[PBEsol] CdZnS2, (110) slab, about 10 Å thick ({21-30} on the underlying hexagonal axes): electron affinity = 4.25 eV
[PET-OMAD-S (machine-learned potential)] Ta6WMo5 (Immm): bulk modulus = 218 GPa
[r²SCAN] NbMoN (P4/nmm), (100) slab, 10.8 Å film: surface energy = 3.23 J/m²
[vdW-DF-cx] Sc2SbS (Pnma), (001) surface, 6.5 Å film (remark: doubtful: it includes the strain energy of another functional's geometry): surface energy = 1.64 J/m²
[DD-r²SCANH] Cd5ZnSe6 (P3m1), V_Se× center (site 1 of 6), 36-atom cell: calculated widest gap near the Fermi level = 1.907 eV, calculated gap between filled and empty levels = 1.907 eV
[r²SCAN+D4] Sb2SSe2 (R-3m), two-dimensional (2D) nanosheet, 2 layers: electron affinity = 4.85 eV
[PBEsol] Ag2CdGeSe3Te (Cm), (010) slab, 8.4 Å film: surface energy = 0.35 J/m²
[HSE06] Co3Cu, (11-20) slab, about 7 Å thick ({110} on the underlying cubic axes), with Ag for the outermost Cu: net magnetic moment = 1.49 μB per atom
[r²SCAN] PdF2-type CoF2, V_F× center, 24-atom cell (remark: not the ground state; doubtful: the run may have ended in a false, metastable or unconverged electronic or spin state): density of states within about 0.4 eV of the Fermi level = 0.477 states/eV per atom
[r²SCAN] Ag3In (C2/m), Zn_In center, 1 in 8: substitution energy = 0.20 eV
[optB86b-vdW] Pt4Cu (I4/m): density of states within about 0.4 eV of the Fermi level = 1.128 states/eV per atom
[DD-PBE0] Cs2SnCl2I2 (I4/mmm), Sn_I× center, 35-atom cell: calculated widest gap near the Fermi level = 1.844 eV, calculated gap between filled and empty levels = 1.844 eV, net spin moment of the cell = 3 μB, largest spin moment on one atom = 0.903 μB [experimental value: undoped Cs2SnCl2I2 (I4/mmm): optical gap = 2.62 eV]
[HSE06] MnPd2Ga (P4/mmm), Pd_Mn× center, 32-atom cell, from the pure elements (remark: doubtful: it includes the strain energy of another functional's geometry): formation energy = -0.25 eV
[r²SCAN] ScIrRh6 (Fm-3m), neutral Sc vacancy, 32-atom cell, from the pure elements: formation energy = 4.12 eV
[r²SCAN] WRu2Ga (P4/mmm): formation energy = -0.21 eV per atom
[PBEsol] Co4PtNi (Pmm2), V_Pt× center, 36-atom cell: density of states within about 0.4 eV of the Fermi level = 1.144 states/eV per atom, spin polarisation near the Fermi level = -59.11 %, net spin moment of the cell = 46.32 μB, largest spin moment on one atom = 1.807 μB
[r²SCAN+rVV10] PbBi3Fe3TiO12 (P1), neutral Pb-on-Bi antisite (site 2 of 3), 40-atom cell (remark: not the ground state): calculated gap between filled and empty levels = 0.427 eV
[HSE06] La6AlSb2, (10-10) slab, about 7 Å thick (on the ordered crystal's own axes), with Lu for the outermost La (remark: doubtful): density of states within about 0.2 eV of the Fermi level = 1.202 states/eV per atom
[PET-OMat-S (machine-learned potential)] MgCdZnTe3 (Cm): formation energy = -0.60 eV per atom
[PBEsol] V2Bi (I4/mmm): calculated band gap = 0.00 eV
[r²SCAN] BaRuO4 (P21/c), N substituting for O (site 4 of 4), 1 in 16: net spin moment of the cell = 7 μB, largest spin moment on one atom = 0.916 μB
[HSE06] C40 CrSi2 (P6222), (0001) surface, 10.5 Å film: electron affinity = 3.89 eV
[HISS] V8Mo (I4/mmm), (100) slab, 8.9 Å film: work function = 3.58 eV
[optPBE-vdW] Hf3Ti4N7 (R-3m), C substituting for N (site 1 of 4), 4.76% C: density of states within about 0.4 eV of the Fermi level = 0.369 states/eV per atom